First-principles data

Q: What does r²SCAN+D3(BJ) give for C4H10Se in P1 (+1.5% biaxial strain in the (010) plane)?
A: The computed min. direct gap is 3.986 eV.

Q: What does revPBE0 give for germanium-III (+1.5% biaxial strain in the (100) plane)?
A: The computed min. direct gap is 1.490 eV and the median photon energy of the optical transitions is 3.462 eV.

Task: estimate the LDA result for W<sub>3</sub>Se<sub>2</sub>Te<sub>4</sub> in P-6m2, no. 187 (+2% biaxial strain in the (0001) plane, other dimensions held).
Answer: computed min. direct gap 0.157 eV

Task: estimate the HSE06+D3 result for Li2TeCl6 in P-31m (+3% uniaxial strain along [1-100]).
Answer: computed min. direct gap 3.523 eV, E<sub>strained</sub> − E<sub>unstrained</sub> 2.159 meV per atom and stress along the uniaxial loading direction (positive for tension) 1.005 GPa

Q: What does HSEsol give for Na<sub>2</sub>HgSnS<sub>2</sub>Te<sub>2</sub> in Fmm2, no. 42?
A: The computed min. direct gap is 0.871 eV.

Q: What does rev-vdW-DF2 give for C<sub>8</sub>H<sub>20</sub>AuF<sub>6</sub>N<sub>4</sub>P in C2/m, no. 12 (at 3 GPa) (remark: doubtful: the k-points may have missed a band edge, or a crossing of bands)?
A: The computed min. direct gap is 3.477 eV.

Q: What does r2SCAN give for tetragonal thallium indium ditelluride?
A: The computed min. direct gap is 1.088 eV.

Q: What does DD-r²SCANH give for BeZnO2 in I-42d?
A: The computed min. direct gap is 5.794 eV.

Q: What does r²SCAN+rVV10 give for Hf<sub>4</sub>Pt<sub>4</sub>TlInSb<sub>2</sub> in I-4, no. 82?
A: The computed min. direct gap is 0.967 eV.

Task: estimate the DD-PBE0 result for Ag<sub>2</sub>SiSe<sub>3</sub> in Cc, no. 9 (at 3 GPa).
Answer: computed min. direct gap 1.944 eV

Q: What does HSE06 give for ScAg<sub>2</sub>AsS<sub>4</sub> in P2/m, no. 10?
A: The computed min. direct gap is 1.475 eV and the median photon energy of the optical transitions is 4.009 eV.

Task: estimate the LAK result for CsSrBiBr<sub>6</sub> in P-31c, no. 163 (on the lattice of CsCaBiBr6).
Answer: computed min. direct gap 4.327 eV

Q: What does M05 give for RaPbCl<sub>6</sub> in R-3, no. 148?
A: The computed min. direct gap is 3.802 eV.

Task: estimate the PBE0@PBE result for Ga2AlP3 in Cm (Cm order with 50% unlike pairs).
Answer: computed min. direct gap 2.914 eV

Task: estimate the HISS result for RbIrS2 in P-3m1.
Answer: computed min. direct gap 3.171 eV, hole conductivity effective mass (directional harmonic mean) 0.922 mₑ, G<sub>H</sub> 46.71 GPa, modulus of elasticity (Hill average) 117.9 GPa, elastic stiffness c11 178.0 GPa and elastic stiffness c12 57.70 GPa

Q: What does r²SCAN+D4 give for C2H6N10S2 in P-1 (-0.5% biaxial strain in the (001) plane)?
A: The computed min. direct gap is 2.644 eV.

Task: estimate the HISS+SOC result for Bi<sub>2</sub>Se<sub>2</sub>Te in Pm, no. 6 (remark: doubtful: the gap is so narrow that the bands may be crossed or inverted).
Answer: computed min. direct gap 0.076 eV
As measured, Bi2Se2Te (alloy, R-3m) has a band gap of 0.25 eV (ARPES at 10-80 K).

Q: What does GAM give for TiWO<sub>5</sub> in Cm, no. 8?
A: The computed min. direct gap is 1.741 eV.

Q: What does r²SCANh give for Bi<sub>4</sub>As<sub>2</sub>Se<sub>3</sub> in P-3m1, no. 164 (+1.5% uniaxial strain along [1-100], other dimensions held)?
A: The computed min. direct gap is 0.946 eV.

Q: What does WC give for LiLaS<sub>2</sub> in R-3m, no. 166?
A: The computed min. direct gap is 2.611 eV.

Task: estimate the mBEEF result for Ir4As4Te3Se in R3.
Answer: computed min. direct gap 1.459 eV

Q: What does HSE06 give for ordered YSc<sub>0.5</sub>Ga<sub>0.5</sub>N<sub>2</sub> in Pmm2, no. 25?
A: The computed min. direct gap is 1.610 eV.

Task: estimate the HSE06+D3(BJ) result for C24H15F6O8PS8 in P-1.
Answer: computed min. direct gap 0.264 eV

Q: What does SCAN give for InAlO3 in R3c (-1.5% biaxial strain in the (0001) plane)?
A: The computed min. direct gap is 3.209 eV.